Calculated properties

* Mg₂ZnHgSTe₃ (Pmm2, orthorhombic): DFT-r2SCAN longest Zn bond length in the first coordination shell 2.633 Å
* Pb3C2Ge (P63mc): DFT-r2SCAN (remark: doubtful: the average over energy may be far from the value at the Fermi level itself, and can even change the other way) average DOS within approximately ±0.4 eV of the Fermi level 0.271 states/eV per atom
* cubic BaZrO3 (Pm-3m), +4.5% biaxial strain in the (001) plane, other dimensions held: rigid-ion Morse (force field) lowest optical phonon frequency at Γ (imaginary shown as negative) 111.2 1/cm
* AlAs (P6₃/mmc, hexagonal): DFT-PBEsol calculated density 3.865 g/cm³, mean NN distance 2.446 Å, lattice parameter along the a axis 4.237 Å, cell parameter along the c axis 5.634 Å, ⟨d⟩ from the As site to its 5 NNs 2.594 Å [experiment: AlAs (zincblende, F-43m): density 3.7 g/cm³ (298 K)]
* FeCo₂Pt (C2/m, monoclinic): DFT-PBEsol heat of formation 0.09 eV atom⁻¹
* In₂GeSiO₇ (Cm, monoclinic): SevenNet-0 (machine-learned potential) mean atomic volume 12.9 A^3/atom
* In₂GaAlO₆ (Cm, monoclinic), -3% strain along [010], no Poisson relaxation: DFT-PBEsol CBM effective mass 0.22 m0
* MoSSe, 2D sheet, biaxially strained in plane by -3%: GFN1-xTB (tight binding) lowest optical phonon frequency at Γ (imaginary shown as negative) 109.0 1/cm
* purple gold (AuAl₂): PET-OMat-S (machine-learned potential) longitudinal sound velocity v_l (polycrystalline) 3.329 km/s, polycrystalline transverse sound velocity 0.658 km/s, Debye temperature from elastic constants 84.75 K [experiment: Debye temperature 297 K (CaF2 type, calorimetric, from 1.4-4.2 K heat capacity, low-temperature calorimetry)]
* Hf2Zr2Se3S5, sheet: DFT-PBE lattice parameter along the a axis 7.420 Å, unit-cell parameter b 12.84 Å, mean NN distance 2.588 Å, thickness between the outermost atoms 3.258 Å, shortest Hf–neighbor distance in the first coordination shell 2.547 Å, longest Hf bond length in the first coordination shell 2.695 Å
* ZrNbP (Pnma, orthorhombic), +2.4% (001) biaxial strain: DFT-PBEsol longest Nb bond length in the first coordination shell 2.806 Å, ε_zz (z normal to the (001) plane) -1.438 %
* pyrite-type RuS₂: DFT-PBE (remark: doubtful: it includes the strain energy of another functional's geometry) heat of formation -0.57 eV atom⁻¹ [experiment: formation enthalpy -48.1 kcal/mol (298 K)]
* Ru₂B₃ (P6₃/mmc, hexagonal), +0.5% (0001) biaxial strain: DFT-PBEsol average DOS within approximately ±0.2 eV of the Fermi level 0.204 states/eV per atom, strain-induced change in total energy 0.942 meV per atom, mean in-plane stress σ_∥ (positive = tensile) 3.101 GPa
* Cr2Tl (I4/mmm), +0.5% uniaxial strain along [001]: DFT-r2SCAN average DOS within approximately ±0.2 eV of the Fermi level 0.783 states/eV per atom, mean magnitude of the group velocity on the Fermi surface 3.520 10⁵ m/s
* Mo2VReS8 (P-6m2): HSEsol largest on-site spin moment 0.904 μB
* Co₃NiSi₈ (C2/m, monoclinic), +3% (100) biaxial strain: WC average DOS within approximately ±0.4 eV of the Fermi level 0.292 states/eV per atom
* φ-AgIn₂ (I4/mcm, tetragonal), +1.2% (100) biaxial strain: DFT-PBE (remark: doubtful) strain-induced change in total energy 1.695 meV per atom
* LaNbSe₆, 2D sheet: DFT-PBEsol average DOS within approximately ±0.2 eV of the Fermi level 0.311 states/eV per atom
* GaAlO₃ (R32, rhombohedral), R32-type order, 12% pairs of dissimilar atoms: PBE0@PBE theoretical bandgap 6.52 eV [experiment: GaAlO3 (alloy, R-3c): band gap 6.45 eV (film, XPS energy-loss onset)]
* Ti₂NbN₃ (C2/m, monoclinic), -2% (001) biaxial strain: MACE-MPA-0 (machine-learned potential) strain-induced change in total energy 9.660 meV per atom, mean in-plane stress σ_∥ (positive = tensile) -7.935 GPa
* CoNi (R3̄m, rhombohedral): DFT-PBEsol mean atomic volume 10.4 A^3/atom
* K₂Hg₂AsSb (P6̄m2, hexagonal): MACE-MPA-0+D3(BJ) (machine-learned potential) G_VRH 15.34 GPa, E_Hill 38.74 GPa, elastic stiffness constant C11 75.90 GPa, elastic stiffness constant C12 39.96 GPa, elastic stiffness constant C13 12.35 GPa, elastic stiffness constant C33 22.66 GPa
* L12 PtNi₃ (Pm3̄m, cubic), same cell size and shape as PtCu₃: DFT-PBE mean NN distance 2.638 Å, ⟨d⟩ from the Ni site to its 12 NNs 2.638 Å
* Ga₂S₂Te (I4₁md, tetragonal): PET-MAD-S 1.6 (machine-learned potential) mean atomic volume 25.9 A^3/atom